First-principles data

elpasolite Rb2KGaF6 (space group Fm-3m) was studied in r²SCAN, where its ε_∞ (r2SCAN) equals 2.05.
cubic intermetallic PmAu4Zn (space group F-43m, No. 216) was studied in r²SCAN (remark: 4f moments left out), where its magnetization M equals 0.0 μB per atom.
Within r²SCAN, TmRu3B2 (space group P6/mmm) is found to have a mean atomic volume of 13 Å^3/atom. In the lab, it shows a volume of 12.97 Å³/atom (diffraction).
Within r²SCAN, spinel Ni2CoO4 (space group Fd-3m) is found to have a formation enthalpy of -1.2 eV/atom.
monoclinic calcium manganese oxide (Ca4MnO5) (space group P21/m, No. 11) was studied in r2SCAN+U, where its mass density equals 3.72 g cm⁻³ and its ΔE vs. competing phases equals 16 meV atom⁻¹.
Within GGA-PBE, tetragonal Eu2ScO3Cl (space group P4/nmm, No. 129) is found to have a magnetization M of 2.0 μB per atom.
KY2CuS4 (space group Cmcm) was studied in GGA-PBE, where its mean atomic volume equals 23 Å^3/atom. As measured, it has a volume of 22.50 Å³/atom (diffraction).
rhombohedral potassium calcium germanide (K2Ca3Ge8) (space group R-3m, No. 166) was studied in r²SCAN, where its mean atomic volume equals 33 Å^3/atom.
Within r²SCAN, orthorhombic calcium rhodium boride (Ca2Rh5B4) (space group Fmmm, No. 69) is found to have a mean atomic volume of 14 Å^3/atom. As measured, it has a volume of 13.54 Å³/atom (diffraction).
rhombohedral intermetallic HfMn3Rh4 (space group R-3m, No. 166) was studied in r²SCAN, where its mean atomic volume equals 15 Å^3/atom.
trigonal intermetallic Mn2RuPd3Pt6 (space group P-3m1, No. 164) was studied in r²SCAN, where its formation enthalpy equals -0.3 eV/atom.
Within GGA-PBEsol, rhombohedral cesium lutetium zinc telluride (CsLuZn3Te5) (space group R3m, No. 160) is found to have a direction-averaged CLTE (PBEsol, full QHA, T = 300 K) of 12.0 ppm/K and a fraction of the positive thermal expansion canceled by negative-Grüneisen modes at 300 K (PBEsol) of 7 %.
Within r²SCAN, monoclinic lithium rhenium oxide (Li5ReO6) (space group C2/m, No. 12) is found to have an energy release (−ΔE) on reactive uptake of O2 of 0.00 eV per molecule, an energy release (−ΔE) on reactive uptake of CO2 of 1.38 eV per molecule, a first-step O2 uptake by mass of 0.0 % and a first-step CO2 uptake by mass of 27.8 %.
Within r²SCAN, TmPd3H (space group P63/mmc) (remark: 4f moments left out) is found to have a magnetization M of 0.0 μB per atom.
Mg2HfO4 (space group Fd-3m) was studied in r²SCAN, where its formation enthalpy equals -3.2 eV/atom.
rhombohedral LiFeCrNbO6 (space group R3, No. 146) was studied in r2SCAN+U, where its formation enthalpy equals -2.4 eV/atom.
Within HSE, orthorhombic strontium calcium bromide (Sr2CaBr6) (space group Pbcn, No. 60) is found to have a calculated minimum direct band gap of 5.85 eV.
monoclinic TaO2Cl (space group P21/c, No. 14) was studied in r²SCAN, where its formation enthalpy equals -2.6 eV/atom.
Within r²SCAN, orthorhombic Ta3SiC (space group Cmcm, No. 63) is found to have a mass density of 13.67 g cm⁻³, a ΔE vs. competing phases of 12 meV atom⁻¹, a cohesive energy of the solid of 7.91 eV/atom and a DOS(E_F) of 0.40 per eV per atom.
orthorhombic ScH2(BH4) (space group Ibam, No. 72) was studied in r2SCAN+D4, where its formation enthalpy equals -0.4 eV/atom.
rhombohedral rubidium nickel silicide (RbNi4Si2) (space group R-3m, No. 166) (NSP calculation) was studied in r²SCAN, where its modulus of rigidity equals 34 GPa and its E equals 89 GPa.
CaMgRh2In2 (space group P21/m) (no spin) was studied in r²SCAN, where its formation enthalpy equals -0.5 eV/atom.
Within r²SCAN, orthorhombic intermetallic In9Pb2Bi9 (space group Pmm2, No. 25) is found to have a magnetization M of 0.0 μB per atom.
Within HSE, monoclinic magnesium zinc nitride (Mg2ZnN2) (space group C2/c, No. 15) is found to have a calculated minimum direct band gap of 2.15 eV and a mass density of 4.06 g cm⁻³.
Within PBEsol+DMFT at 600 K with a fixed double counting, tetragonal copper cobalt sulfide (CuCo3S4) (space group I-42m, No. 121) (double counting: fixed, kelvin: 600) is found to have a share of the density of states projected onto magnetic ions at the poorer gap edge in dynamical mean-field theory (0 if there is no gap or a wide band sets it) of 0.0 % and a site-averaged persistent magnetic moment μ_Co in DMFT of 1.1 μB.
Within r2SCAN+D4, cubic GeCl2F2 (space group P-43m, No. 215) is found to have a magnetization M of 0.0 μB per atom.
cubic sodium gadolinium iridium hydride (NaGdIrH6) (space group F-43m, No. 216) was studied in r²SCAN, where its H2 release energy equals 0.27 eV per molecule and its first-step weight loss due to H2 release equals 0.27 %.
Within r2SCAN+U, rhombohedral MnFeCrTcO6 (space group R3, No. 146) is found to have a mean atomic volume of 11 Å^3/atom.
Within r2SCAN+U, monoclinic lithium nickel aluminum oxide (Li3Ni4Al3O10) (space group Pm, No. 6) is found to have a mean atomic volume of 9 Å^3/atom.
tetragonal NaCdOF (space group P4/mmm, No. 123) was studied in HSE, where its calculated VBM–CBM gap equals 1.3 eV.
HfNb3B4 (space group Pmm2) was studied in r²SCAN, where its magnetization M equals 0.0 μB per atom.
Within HSE, Cu2ScAlS4 (space group I-4) is found to have a calculated minimum direct band gap of 2.83 eV.